LAK on r2SCAN geometries predicts that a Ga atom (neighbours O at 1.80, 1.82 and 1.84 Å; H at 1.70 Å; nearest metal Ga at 3.11 Å; 1.7 Å from the defect) at an O vacancy holding one H (charge +1; as H on metal; the missing O was bonded to 2 Ga and 2 Zn; nearest metals Ga at 1.8 Å, Ga at 1.9 Å, Zn at 2.6 Å, Zn at 3.3 Å and Zn at 3.6 Å) in low-density amorphous structure of InGaZnO₄ at 5.24 grams per cubic centimetre (remark: such values missed their lab check; a learned potential made the glass) has a ⁷¹Ga quadrupole coupling constant (C_Q) of -19.3 MHz and an EFG asymmetry parameter η of 0.74.
r2SCAN + T-matrix and Boltzmann transport gives B on Sb's site in AlSb in F-43m (charge -2, no free-carrier scattering, 1e20 defects/cm³) (remark: this method missed its lab check on dopants that give free carriers; the defect's scattering is probably a little low) a thermal conductivity (lattice part, 200 K) of 35.6 W/m-K, a thermal conductivity (lattice part, 400 K) of 20.7 W/m-K and a thermal conductivity (lattice part, 600 K) of 14.8 W/m-K.
r2SCAN+rVV10 predicts that a substrate-free ZrO₂ film 6 cation layers thick, cut parallel to the (100) plane of the monoclinic P21/c crystal (with 1 adsorbed NH₃ per face in a 28 Å² surface unit cell) (remark: not checked against measurements) has a cation layer 1–2 spacing change vs. bulk (layer 1 at surface, avg. of both sides) of -1.5 %, a cation layer 2–3 spacing change vs. bulk (layer 1 at surface, avg. of both sides) of 0.2 % and a cation layer 3–4 spacing change vs. bulk (layer 1 at surface, avg. of both sides) of -0.3 %.
r2SCAN+rVV10 predicts that the reaction O-H* + HfI4 → O-HfI3* + HI on model native oxide of Cu: Cu₂O(100), bridging OH coverage 5.6 per nm² (surface cell area 1.43 nm²) (remark: not checked against measurements) has a reaction energy before product desorption, relative to the separated reactants of -1.19 eV, a reaction energy from the separated reactants to the separated products of -0.94 eV, an energy of the separated products relative to the separated reactants, with surface annealing of -1.15 eV and a ΔE_des (gaseous product) of 0.25 eV.
transition-state theory on HSE06-D3(BJ)//r2SCAN+rVV10 gives MoCl5 adsorbed on a full inhibitor layer of butanoic acid (bound by nPrCOOH + OH* → C4H7O2* + H2O; 4.5 per nm²) on a-Al₂O₃ with a surface OH coverage of 7.2 per nm² (surface cell area 1.11 nm²) (remark: not checked against measurements; one patch of a glass that a learned potential made; the slab has a lower form; with estimated vibrations) a log10(k_des/s⁻¹) for molecular desorption at 250 °C of 12.3.
r2SCAN+rVV10//rev-vdW-DF2 predicts that the reaction Ta((CH3)3CN)(N(CH3)2)3(NH)* + H* → Ta((CH3)3CN)(N(CH3)2)2(NH)* + HN(CH3)2* on N-terminated ε-TaN(10-11) (remark: the same calculation in rev-vdW-DF2 missed its lab check; a much lower path may exist) has an energy barrier measured from the isolated adsorbed reactants of 2.67 eV.
LAK on r2SCAN geometries predicts that a Ga atom (neighbours O at 1.82, 1.89, 1.89 and 1.91 Å; nearest metal Zn at 2.76 Å; 2.76 Å from the defect) at interstitial H (charge 0; as H on metal; nearest metals Zn at 1.7 Å, Ga at 2.8 Å, Ga at 2.8 Å, Zn at 3.0 Å and Zn at 3.1 Å) in amorphous In-Ga-Zn-O (In:Ga:Zn = 1:3:2) (remark: a learned potential made the glass; the structure isn't a minimum in HSE06; this form is never the stable one in HSE06) has a N_s↑ − N_s↓ in the atom's PAW sphere of -0.001 electrons, an on-site p spin magnetisation within the PAW radius of -0.002 electrons and a d-orbital spin population in the atom's PAW sphere of -0.001 electrons.
TASK on r2SCAN geometries predicts that c-Si (Fd-3m) containing 1.5×10²¹ Te atoms per cm³ on lattice sites (3.12 at.%) (periodic neutral impurities, r2SCAN lattice of the undoped host, spin-orbit coupling neglected) (remark: not checked against measurements) has a host-core-aligned shift of the valence band maximum (VBM) with doping of -0.190 eV, a spectral weight P_Km(k) of the valence band edge state of 96 %, a Te contribution to the valence band maximum of 5.7 %, a shift of the conduction band minimum on doping, referenced to the host atomic cores of -0.399 eV, a fraction of spectral weight preserved at the conduction band edge of 68 % and a proportion of the CBM wavefunction residing on Te of 14 %.
ωB97M-V//ωB97X-D3(BJ) gives gaseous MoO2I2 (name: diiododioxomolybdenum) an energy change on structural relaxation of the cation after vertical ionization of -0.25 eV and an energy change of the anion on relaxation from the neutral geometry of -0.51 eV.
HSE06 on r2SCAN geometries gives an In atom (neighbours O at 2.09, 2.12, 2.14, 2.17 and 2.29 Å; nearest metal In at 3.03 Å; 2.27 Å from the defect) at an O vacancy (charge +1; the missing O was bonded to 4 In; nearest metals In at 2.0 Å, In at 2.0 Å, In at 2.3 Å, In at 3.6 Å and In at 3.7 Å) in amorphous In-Ga-Zn oxide (In:Ga:Zn = 5:1:3) (remark: not checked against measurements; a learned potential made the glass; it may ionize in a larger cell; this method's Ga and In couplings were 30 to 70% too small in two measured radicals; the isotropic part lacks core polarization; this form is never the stable one in HSE06) an a_iso(¹¹⁵In) of 383 MHz, a principal hyperfine parameter A_ii of ¹¹⁵In (smallest in magnitude) of 356 MHz, an A_mid(¹¹⁵In) (hyperfine principal value of intermediate magnitude) of 360 MHz and a principal value of A(¹¹⁵In) with the largest magnitude of 433 MHz.
r²SCAN gives an O atom (neighbours Zn at 1.99 Å (which has 3 O), In at 2.16 Å (5 O), Zn at 2.16 Å (4 O), In at 2.39 Å (6 O); 2.31 Å from the defect) at an O vacancy holding two H (charge +1; as two H on metals; the missing O was bonded to 2 In and 2 Zn; nearest metals Zn at 2.0 Å, In at 2.0 Å, Zn at 2.2 Å, In at 2.9 Å and Ga at 3.0 Å) in amorphous In-Ga-Zn oxide (In:Ga:Zn = 1:1:4) (remark: a learned potential made the glass; the structure isn't a minimum in HSE06; this form is never the stable one in HSE06) a contact hyperfine parameter for O-17 of -60.0 MHz, a smallest-magnitude principal value of the ¹⁷O hyperfine tensor of -31.0 MHz, an intermediate-magnitude principal value of the ¹⁷O hyperfine tensor of -32.0 MHz and a principal ¹⁷O hyperfine coupling constant of largest magnitude of -116 MHz.
r2SCAN+rVV10 gives one Cl2 molecule in Si₄₆N₃₂C₂₆H₂₈ model of a-SiCN:H at 21 at% H (guest in the most stable position of one cell, its centre 2.22 Å from the nearest atom of the empty glass, nearest guest–host pair Cl–H at 2.02 Å) (remark: not checked against measurements; the glass is a bond-switching model; for the intact gas, which may also react with the glass; the gas is partly an ion, which semilocal DFT favours) an incorporation energy relative to the isolated gas species (negative if bound) of -0.31 eV and a change in zero-point energy on dissolution of 0.03 eV.
LAK + Boltzmann transport with a constant mean free path predicts that SnTi₂C MAX phase in P6₃/mmc, No. 194 (r²SCAN geometry) (remark: the same calculation in r2SCAN missed its lab check; so anisotropic that a polycrystal's value can lie far from the mean) has a Hall carrier concentration n_H at 295 K (from the magnitude of the mean R_H) of 4.59 ×10²² cm⁻³ and a 295 K Hall mobility per nm of MFP of 1.05 cm²/(V s).
HSE06 gives a threefold-coordinated N with a dangling bond (bonded to three Ga) near Si₃N₄/GaN interfaces on polar GaN faces (1.0 Å into the GaN from interface 2, the N face, (000-1), of GaN against Si3N4, total charge +1, reaction: N-H + H on an anion → bare N + H2) (remark: one path at one site in one model; the bonds that change differ from those named; the H2 is bound to the site; the path dips below its start; a lower spin state wasn't relaxed; not checked against measurements) an initial-state energy relative to an isolated neutral dangling bond, gas-phase H₂ and a hole at the valence-band maximum of GaN of -5.28 eV.
r²SCAN predicts that a dangling bond of C3≡Si• type near the Al₂O₃/4H-SiC(0001) interface (0.8 Å into the 4H-SiC from interface 1, the Si face, (0001), of 4H-SiC against Al2O3, total charge 0, reaction: Si• + H2 → Si-H + H) (remark: one path at one site in one model; the same calculation in HSE06 missed its lab check) has an IS energy referenced to the separated reactants, neutral dangling bond and gas-phase H₂ of 0.17 eV, a relative energy of the transition state (zero: separated neutral dangling bond and H₂ gas molecule) of 0.70 eV, a relative energy of the final state (zero: separated neutral dangling bond and H₂ gas molecule) of 0.61 eV and a reaction energy from isolated reactants to isolated products of 0.74 eV.
r²SCAN predicts that a Zn atom (bonded to 4 O; 3.41 Å from the defect) at an O vacancy holding one H (charge -1; as H on metal; the missing O was bonded to 1 Ga and 2 Zn; nearest metals Ga at 1.5 Å, Zn at 1.7 Å, Zn at 1.8 Å, Zn at 2.7 Å and Ga at 3.3 Å) in amorphous In-Ga-Zn-O (In:Ga:Zn = 1:3:6) (remark: not checked against measurements; a learned potential made the glass; metals trap two of the electrons, and in HSE06 such forms are almost never as stable as charge +1; without the cell's charged background, about 0.2 eV higher per unit of positive charge; with the core hole its sign may differ) has a ΔE_B(Zn 1s, initial state) with respect to the pristine-film Zn average of 0.60 eV and an initial-state Zn 1s core-level binding energy shift relative to the same atom in the defect-free structure of 0.14 eV.
RPBE//rev-vdW-DF2 predicts that the reaction Mo(NH2)I4* → Mo(NH2)I3* + I* on Mo/N-terminated β-Mo2N(001) (remark: no saddle, as the path falls straight to the products; the top lies below the separated reactants or products) has a top of the proposed energy profile, referenced to the adsorbed reactant of -0.21 eV.
scalar-relativistic LDA predicts that the Al–Hg pair (neutral atoms, isolated) (lowest-energy state found, zero impact parameter, as a function of c.m. collision energy) (remark: not checked against measurements) has a classical turning point at 1000 eV of 0.570 Å and a classical turning point at 3000 eV of 0.3971 Å.
r2SCAN+rVV10 predicts that BCl3 adsorbed on Ge(100)-(2×1), with one OH and one H on each dimer, and every OH on the same side of the row (coverage 0.78 per nm², intact) (remark: at best metastable, as a reacted form is lower in r2SCAN+rVV10) has a shortest B-O bond length between adsorbate and surface of 1.49 Å, a shortest H-bond distance r(H···Cl), surface O-H donor of 2.45 Å and a largest B-Cl bond length change upon adsorption of 0.144 Å.
HISS gives Cu_Hf in ordered Hf₀.₅Zr₀.₅O₂ in Pc, No. 7 (net magnetization 4 μB (q = +1), 3 μB (q = 0)) (remark: one charge is never the lowest (negative U); the same atoms are lower as another defect; the spin is unsure; a real capture probably passes through an excited state; the host also self-traps holes; such barriers missed their lab check, and real ones can be far lower) a classical h⁺ capture barrier (CCD curve crossing, q_initial = 0) of 0.00 eV and a Marcus barrier for hole capture in charge state 0 of 0.00 eV.
r²SCAN predicts that carbon-doped InAs (F-43m) with a dopant concentration of 2.8×10²⁰ atoms/cm³ (1.56% of the arsenic replaced) (r2SCAN+rVV10-optimized lattice of the undoped material, ordered uncharged dopants) (remark: not checked against measurements) has a SOC-induced change in E_VBM − E_F (undoped host, rigid-band approximation, same hole concentration) of 0.083 eV.
r²SCAN gives Al₂Cu in I4/mcm, No. 140 (θ phase structure) a cell volume per atom of 14.3 Å³ per atom. In experiments on it, the volume is 14.96 Å³/atom (diffraction).
r2SCAN+rVV10 predicts that one NO molecule in amorphous phase of Si₄O₅N₂ (guest in the most stable position of one cell, its centre 2.79 Å from the nearest atom of the empty glass, nearest guest–host pair N–O at 2.72 Å) (remark: not checked against measurements; a learned potential made the glass; the search can miss sites where the gas takes an electron or reacts; a structure isn't fully relaxed) has an incorporation energy relative to the isolated gas species (negative if bound) of -0.23 eV and a change in zero-point energy on dissolution of 0.03 eV.
r2SCAN ΔSCF on r2SCAN+rVV10 geometries gives a C atom (bonded to 2 H, C and Al; C-C 1.54 Å, C-Al 1.98 Å) of intact adsorbed Al(iBu)3 on α-cristobalite SiO2(101) with 4.9 single silanols per nm² (coverage 0.61 per nm²) (remark: not checked against measurements) a core-level C 1s binding-energy shift (relative to C bonded to 2 H, C and Al in gaseous Al(iBu)3) of -0.93 eV, an initial-state part of the C 1s shift (relative to C bonded to 2 H, C and Al in gaseous Al(iBu)3) of -0.40 eV and a final-state (screening) part of the C 1s shift (relative to C bonded to 2 H, C and Al in gaseous Al(iBu)3) of -0.53 eV.
PBE0-D3(BJ)/SMD//B3LYP-D4 with no outer waters gives the aqueous ligand substitution [MoF₃(H₂O)₃] + F⁻ → [MoF₄(H₂O)₂]⁻ + H₂O (remark: the same calculation in ωB97M-V/SMD missed its lab check; the method's mean absolute error on like measurements is 8.8 log units) a lg K for complex formation at 25 °C of 13.1.
LAK on r2SCAN geometries predicts that an In atom (bonded to 6 O at 2.12 to 2.41 Å) in amorphous In-Zn oxide (In:Zn = 5:1) (defect-free, quenched sample 1) (remark: such values missed their lab check, which had only other elements; a learned potential made the glass) has a ¹¹⁵In quadrupolar coupling constant C_Q of -216 MHz.
ωB97M-V/C-PCM//B3LYP-D4 predicts that the aqueous oxidation of the Si-H bond of Si(NH2)3-H (a cluster model of hydrogen-rich nitride or polysilazane) by H2O2 (stepwise oxidation mechanism, 3 additional explicit waters, etchant concentration 1 mol/L) (remark: this method missed its lab check; probably overstates the barrier, as another protonated group would leave first) has a ΔG‡(25 °C, largest rise from reactants or any earlier minimum) of 71.8 kJ/mol and a log10 of the per-bond transition state theory rate in s⁻¹ at 25 °C in 1 M etchant of 0.2.
r²SCAN predicts that interstitial oxygen in amorphous indium gallium zinc oxide (In:Ga:Zn = 5:1:6) (at a site where it rests at charge 0 as a peroxide ion, with O bonded to Zn at 2.15 Å, In at 2.26 Å, Zn at 2.45 Å, and O bonded to Zn at 2.01 Å, In at 2.23 Å, Ga at 2.32 Å, Fermi level at the conduction band minimum, against ½O2) (remark: a learned potential made the glass; not checked against measurements, and a related check on crystals missed; one site in one model) has an energy of formation for charge state 0 of 0.58 eV and an energy of formation for charge state -2 of -0.02 eV.
HSE06 predicts that amorphous In-Ga-O (In:Ga = 1:1) containing one interstitial O₂ molecule (cavity-adjacent position occupied in the 0 charge state by spin-triplet O₂, both O atoms uncoordinated by metal) (remark: a learned potential made the glass; not checked against measurements, and a related check on crystals missed; one site in one model) has a transition level ε(2-/0) measured down from the CBM of 0.79 eV, a transition level ε(1-/0) measured down from the CBM of 0.91 eV and a transition level ε(2-/1-) measured down from the CBM of 0.66 eV.
DD-PBE0 gives H interstitial defect in amorphous Ga₂O₃ (remark: a learned potential made the glass; not checked against measurements) a standard deviation of the (+1/-1) charge transition level over sites of 0.19 eV, a spread (1σ) of the +1/-1 defect transition level over sites, once any downhill hop has occurred in each charge state of 0.18 eV and a SD over sites of the (+1/-1) CTL (hydridic H only at q = -1) of 0.22 eV.
ωB97M-V//ωB97X-D3(BJ) predicts that the gas-phase dissociation FeCpCl(CO)2⁺ → FeCpCl(CO) + CO⁺ (remark: not checked against measurements; a ground state's spin is unsure) has a fragmentation energy at 0 K of 7.40 eV.
TASK on r2SCAN geometries predicts that F-doped β-Ga₂O₃ (C2/m, 2.78% of O sites substituted, 1.6×10²¹ cm⁻³) (ordered array of neutral impurities, 3 nearest-neighbor Ga of which 1 tetrahedral, pure host's r2SCAN lattice, local symmetry C_s, spin-orbit coupling neglected) (remark: not checked against measurements; another form is close in energy, and other methods may prefer it) has a Fermi level position above the conduction band edge of the undoped host in the rigid-band approximation (RBA) at the same electron count of 1.279 eV and a g(E_F) of the undoped host in the rigid-band model at equal electron concentration of 2.4e+21 per eV per cm³.